LuAl3O6 (R3) | SCAN | formation enthalpy: -3.46 eV/atom
1T-TiSe2 (P-3m1) | r2SCAN (remark: doubtful: it includes the strain energy of another functional's geometry) | formation enthalpy: -1.29 eV/atom
La2ScAlO6 (P-6m2, No. 187) | r2SCAN (remark: doubtful: it includes the strain energy of another functional's geometry) | formation enthalpy: -3.58 eV/atom
Sc2In (P63/mmc) | PBE | formation enthalpy: -0.38 eV/atom
Pb2GeSiO8 (P-4m2, No. 115) | revPBE+D3(BJ) (remark: doubtful: it includes the strain energy of another functional's geometry) | formation enthalpy: -1.00 eV/atom
K4SnO4 (P-1, No. 2) | PBE | formation enthalpy: -1.53 eV/atom
GeSi3C3Sn (P3m1) | LDA (remark: doubtful: it includes the strain energy of another functional's geometry) | formation enthalpy: 0.02 eV/atom
B3NPAs (P3m1) | PBE (remark: doubtful: it includes the strain energy of another functional's geometry) | formation enthalpy: -0.01 eV/atom
GeCo (Pm-3m, No. 221), ferromagnetic order | PBE | formation enthalpy: -0.02 eV/atom
Fe9PtNi2 (P4/mmm) | WC (remark: doubtful: it includes the strain energy of another functional's geometry) | formation enthalpy: 0.03 eV/atom
CuNi3 (Pm-3m) | SevenNet-0 (machine-learned potential) | formation enthalpy: 0.03 eV/atom
Mg4CdS5 (R3m, No. 160) | r2SCAN | formation enthalpy: -1.48 eV/atom
WN (P63/mmc, No. 194) | r2SCAN | formation enthalpy: -0.30 eV/atom; vs measured: WN (phase not stated): formation enthalpy = -24 kJ/mol, or -0.124 eV/atom
CdHgSe2 (P-4m2, No. 115) | r2SCAN | formation enthalpy: -0.49 eV/atom
AlYSc2O6 (P4/mmm, No. 123) | MACE-MPA-0 (machine-learned potential) | formation enthalpy: -2.57 eV/atom
BaAl2HfO6 (P4/mmm, No. 123) | MACE-MPA-0 (machine-learned potential) | formation enthalpy: -2.97 eV/atom
BaAg4PSb (R3m, No. 160) | PBE (remark: doubtful: it includes the strain energy of another functional's geometry) | formation enthalpy: -0.28 eV/atom
RbSrFe4As4 (C2/m, No. 12) | PBE (remark: doubtful: it includes the strain energy of another functional's geometry) | formation enthalpy: -0.37 eV/atom
Ca3Y3Sn2 (Pmmm, No. 47) | PBE | formation enthalpy: -0.35 eV/atom
TlInS2-III (P63/mmc, No. 194) | MACE-MPA-0 (machine-learned potential) | formation enthalpy: -0.53 eV/atom
rutile TiO2 (P42/mnm, No. 136) | PBE | formation enthalpy: -3.02 eV/atom; vs measured: formation enthalpy = -944 kJ/mol (rutile, 298 K)
ZrIn8 (I4/mmm, No. 139) | PBE | formation enthalpy: 0.02 eV/atom
Zr9Cr4Fe (P63/mmc, No. 194) | PBE | formation enthalpy: 0.02 eV/atom
Hg6S3Se2Te (Cm, No. 8) | PBEsol | formation enthalpy: -0.16 eV/atom
TaWCu6 (P4/mmm, No. 123) | PET-OMat-S (machine-learned potential) | formation enthalpy: 0.32 eV/atom
PtNiCu2 (R3m, No. 160) | MACE-MPA-0 (machine-learned potential) | formation enthalpy: -0.03 eV/atom
Hg2SeTe (P4/mmm, No. 123) | MACE-MPA-0 (machine-learned potential) | formation enthalpy: -0.03 eV/atom
MoSnSe4 (P-6m2) | vdW-DF-cx | formation enthalpy: -0.31 eV/atom
Cs3Cl2Br (P-6m2) | PBE | formation enthalpy: -1.92 eV/atom
Na2CaSiO4 (I-42m) | r2SCAN+rVV10 (remark: doubtful: it includes the strain energy of another functional's geometry) | formation enthalpy: -2.71 eV/atom
Sr2RuNbO6 (I4/m, No. 87) | LDA (remark: doubtful: it includes the strain energy of another functional's geometry) | formation enthalpy: -2.78 eV/atom
cubic perovskite BaZrO3, relaxed from Pm-3m | PBEsol | formation enthalpy: -3.40 eV/atom; vs measured: formation enthalpy = -1780 kJ/mol (cubic perovskite, powder, 298.15 K, emf third-law analysis combined with binary oxide data)